Calculated properties

| compound | space group | theory | volume per atom [Å³ per atom] | experiment |
|---|---|---|---|---|
| alpha2-Ti3Al | - | PBEsol | 16 | volume 16.72 Å³/atom (300 K, diffraction) |
| hexagonal-diamond Ge | P63/mmc, #194 | Tersoff (force field) | 23 | Ge (Fd-3m): volume 22.64 Å³/atom (298 K, diffraction) |